## Be7C2N2 (space group Pmma)
HSE06 hybrid DFT results
calculated smallest direct band-gap energy Eg,dir: 2.31 eV

## AgCuMgSiTe4 (space group I-4)
r2SCAN+rVV10 results
enthalpy of formation: -0.31 eV atom⁻¹

## MgHg2 (space group P63/mmc)
r2SCAN+rVV10 results
average volume per atom: 21.9 Å³/atom
measured: MgHg2 (I4/mmm): volume 21.60 Å³/atom (diffraction)

## Bi3SnTa3WO16 (space group P-1)
r2SCAN meta-GGA results
net magnetization: 0.00 μ_B/atom

## TiTa3S2 (space group P4/nmm)
vdW-DF3-opt2 results
enthalpy of formation: -0.82 eV atom⁻¹

## HfNi3 (space group P63/mmc)
r2SCAN meta-GGA results
rms electron velocity at the Fermi level: 3.02 10⁵ m/s
plasma frequency along the a axis: 2.17 eV
b-axis plasma energy ħω_p: 2.17 eV
Drude plasma frequency for E ∥ c: 2.95 eV

## RbMgBi (space group P4/nmm), (001) surface plane
r2SCAN meta-GGA results
ionization energy: 1.96 eV

## AgAl(CO3)(OH)2 (space group Imma)
r2SCAN meta-GGA results
mass density: 3.77 g/cm³
cohesive energy: 4.92 eV atom⁻¹

## ZnSiP2 (space group Pca21), (100) surface plane
r2SCAN meta-GGA results
remark: may be polar
surface energy: 1.16 J m-2

## LiMgMnIn12Ga2As16 (space group Fmm2)
r2SCAN+rVV10 results
calculated band gap: 0.00 eV

## LiCa4LaMg2S8 (space group C2/m)
r2SCAN meta-GGA results
average volume per atom: 21.7 Å³/atom

## Ta3Ir4Al2Sb3 (space group P-43m)
r2SCAN+rVV10 results
enthalpy of formation: -0.65 eV atom⁻¹

## PbMg3Ti4O12 (space group R-3)
r2SCAN meta-GGA results
enthalpy of formation: -3.06 eV atom⁻¹

## La4Rh3 (space group I-43d)
r2SCAN meta-GGA results
mass density: 7.90 g/cm³
cohesive energy: 5.31 eV atom⁻¹
total DOS at the Fermi energy: 0.73 per eV per atom

## In3GaN4 (space group Pmn21)
r2SCAN meta-GGA results
ionisation energy of a hydrogen-like donor: 5.0 meV
aB* of a hydrogen-like donor: 110.7 Å
static dielectric constant for point-charge screening: 13.0

## CaIn2S4 (space group Pnma)
r2SCAN+rVV10 results
enthalpy of formation: -1.26 eV atom⁻¹

## Ba3In2Te4 (space group P-3m1), (0001) surface
r2SCAN+rVV10 results
surface energy: 0.34 J m-2

## CaMgS2 (space group R-3m)
r2SCAN+rVV10 results
bulk elastic modulus: 71 GPa

## PaTa2 (space group I4/mmm)
r2SCAN meta-GGA results
average volume per atom: 20.1 Å³/atom

## GeIr4Te7 (space group R3)
r2SCAN meta-GGA results
average volume per atom: 22.1 Å³/atom

## W5As (space group P4/nmm)
r2SCAN meta-GGA results
enthalpy of formation: 0.05 eV atom⁻¹

## B4C (space group Cm), (010) surface plane
r2SCAN meta-GGA results
ionization energy: 5.53 eV

## Li2Te2O5 (space group P21)
r2SCAN meta-GGA results
net magnetization: 0.00 μ_B/atom

## Co4Ni4PtAl (space group Cmmm)
r2SCAN meta-GGA results
rms electron velocity at the Fermi level: 3.73 10⁵ m/s
plasma frequency along the a axis: 4.87 eV
b-axis plasma energy ħω_p: 3.89 eV
Drude plasma frequency for E ∥ c: 4.76 eV